First-principles data

Al2 Ga1 In1 N4 (Pm); LAK; calculated smallest valence-to-conduction band gap at the same k-point 2.483 eV
α-Na2MoO4, (001) biaxial strain, ε = +1%; HSE06@PBE; calculated smallest valence-to-conduction band gap at the same k-point 6.340 eV; vs measured: unstrained Na2MoO4 (Fd-3m): optical gap 4.57 eV (absorption edge from [F(R)hv]^2 plot, UV-Vis diffuse reflectance)
hexagonal La2O3 (P-3m1), +3% uniaxial strain along [11-20], other dimensions held; GW (G₀W₀@PBE); calculated smallest valence-to-conduction band gap at the same k-point 5.279 eV; vs measured: La2O3 (C-form, Ia-3): optical gap 5.6 eV (film, onset of strong absorption, UV absorption edge)
Al1 B1 N2 (P-6m2); HSE06; calculated smallest valence-to-conduction band gap at the same k-point 4.198 eV
Pb7 Se1 Te6 (C2/m), (001) biaxial strain, ε = -0.8%; PBE; calculated smallest valence-to-conduction band gap at the same k-point 0.460 eV
Ag1 Te1 Tl1 (Pnma), (001) biaxial strain, ε = +0.8%; HSE06@PBE; calculated smallest valence-to-conduction band gap at the same k-point 1.164 eV
N3 Sc2 Y1 (P2_1/m); HSE06; calculated smallest valence-to-conduction band gap at the same k-point 0.976 eV
Ba2ZrTiO6 (Pmm2), at 6 GPa; PBE; calculated smallest valence-to-conduction band gap at the same k-point 2.680 eV
Ba1 Ga1 Li1 P2 (I-4m2); GW (G₀W₀@PBE); calculated smallest valence-to-conduction band gap at the same k-point 0.987 eV
Bi1 Br1 Se1 (Pnma), cell parameters taken from BiSeI; PBEsol; calculated smallest valence-to-conduction band gap at the same k-point 1.544 eV; vs measured: Bi1 Br1 Se1 (Pnma): smallest direct gap 1.54 eV (film, room-temperature photoluminescence peak)
Cl2 H1 Mg1 Na1 (P2/m); HSE06@PBE; calculated smallest valence-to-conduction band gap at the same k-point 5.712 eV
cubic SrTiO3 (Pm-3m), +0.75% biaxial strain in the (111) plane; PBE0; calculated smallest valence-to-conduction band gap at the same k-point 4.342 eV; vs measured: unstrained SrTiO3 (Pm-3m): smallest direct gap 3.74 eV (photoelectrolysis quantum efficiency)
Hg1 S4 Zn3 (Pm), at p = 3 GPa; r²SCAN; calculated smallest valence-to-conduction band gap at the same k-point 1.742 eV
Ge4 Se1 Sn3 Te6 (Cm), -3% equibiaxial strain in (001), other strain components zero; r²SCAN (remark: doubtful: the gap is so narrow that the bands may be crossed or inverted); calculated smallest valence-to-conduction band gap at the same k-point 0.325 eV
Cl3 Y2 (C2/m), (001) biaxial strain, ε = +3.6%; AM05; calculated smallest valence-to-conduction band gap at the same k-point 0.850 eV; vs measured: Cl3 Y2 (C2/m): optical gap 1.14 eV (at room temperature, from optical reflectance, on a pressed powder)
Al1 Ga1 O3 (Cm); WC; calculated smallest valence-to-conduction band gap at the same k-point 3.276 eV; vs measured: Al1 Ga1 O3 (alloy, R-3c): band gap 6.45 eV (film, XPS energy-loss onset)
C7 Pb1 Si4 (P-6); SCAN; calculated smallest valence-to-conduction band gap at the same k-point 0.426 eV
β-MoSi2 (P6_222); HSEsol; calculated smallest valence-to-conduction band gap at the same k-point 1.126 eV
As3 B1 Ga2 (Imm2); HSE06@PBE; calculated smallest valence-to-conduction band gap at the same k-point 1.339 eV
Cd1 F1 H3 Mg1 (Amm2), cell parameters taken from MgHgH3F; r²SCAN; calculated smallest valence-to-conduction band gap at the same k-point 2.758 eV
BaSrHfZrO6 (P2/m), at 8 GPa; r²SCAN; calculated smallest valence-to-conduction band gap at the same k-point 4.108 eV
MgSiO3 (R32), -1.2% uniaxial strain along [1-100]; PBEsol+D3; calculated smallest valence-to-conduction band gap at the same k-point 4.976 eV; vs measured: unstrained MgSiO3 (enstatite, Pbca): band gap 8.8 eV (300 K, normal-incidence specular reflectance)
B1 C7 K1 (Amm2); HSE06@PBE; calculated smallest valence-to-conduction band gap at the same k-point 0.703 eV
rutile GeO2 (P42/mnm); HSE06@PBE; calculated smallest valence-to-conduction band gap at the same k-point 2.961 eV; vs measured: band gap 4.6 eV (rutile)